According to r2SCAN meta-GGA, a configurationally random alloy of Ta2.25V0.75B2 in P4/mbm has a mixing energy per atom (ΔE_mix) of 43.9 meV/atom, a regular solution parameter Ω of 0.391 eV per shared site, a density of 12.98 g/cm³ and a relative excess volume V^E/V_Vegard of 1.0 %.

According to r2SCAN+rVV10, tetragonal AISe has a mean atomic volume of 27.6 Å³/atom. Measurements on it find a volume of 27.00 Å³/atom (diffraction).